DFT results

CePt (Cmcm) by B3LYP -> cell length a 4.024 Å, b 11.699 Å, c-axis length 4.417 Å; vs lab value: a = 3.884, b = 10.845, c = 4.516 Å (diffraction, on the paper's own axes)
Ca2N (R-3m) by RPBE -> enthalpy of formation -0.62 eV atom⁻¹